Computed values

At the DFT-r2SCAN level, tetragonal FrNa2AsSe4 (I-42m, tetragonal) shows a density of 4.144 g/cm³, a mean distance to the nearest neighbour of 2.654 Å, a lattice constant a of 7.588 Å, a lattice constant c of 9.185 Å and a mean distance from the Se site to its first shell of neighbours of 2.327 Å.

At the DFT-HSE06 level, cesium silver bismuth chloride double perovskite shows a density of 4.075 g/cm³, a mean distance to the nearest neighbour of 2.939 Å, a lattice constant a of 10.90 Å and a mean distance from the Ag site to its 6 nearest neighbours of 2.747 Å. Experiment gives Cs2AgBiCl6 (Fm-3m) a = 10.751 Å (single crystal, 293 K, single-crystal X-ray diffraction).

According to DFT-r2SCAN, trigonal Ba3HfTiSnO9 (P3m1, trigonal) has a density of 7.242 g/cm³, a mean distance to the nearest neighbour of 2.192 Å, a lattice constant a of 5.796 Å, a lattice constant c of 7.103 Å, a mean distance from Sn to its 6 nearest neighbours of 2.074 Å and a mean distance from Ti to its 6 nearest neighbours of 1.991 Å.

According to DFT-r2SCAN, hexagonal titanium monoxide (TiO) (P-6m2, hexagonal) has a density of 5.528 g/cm³, a mean distance to the nearest neighbour of 2.146 Å, a lattice constant a of 2.804 Å, a lattice constant c of 2.818 Å and a mean distance from the O site to its 6 nearest neighbours of 2.146 Å. Experiment gives TiO (phase not stated) a density of 4.89 g/cm³ (298 K).